Computed values

compound; symmetry; theory; remark; result; observed
Au (gold); No. 63; DFT-HSE06; doubtful; mean atomic volume 17.6 A^3/atom; Au (Fm-3m): volume 16.88 Å³/atom (293 K, diffraction)
magnesium cadmium zinc selenide MgCdZn₄Se₆; No. 156; SCAN; -; hole conductivity effective mass (directional harmonic mean) 0.422 m₀; -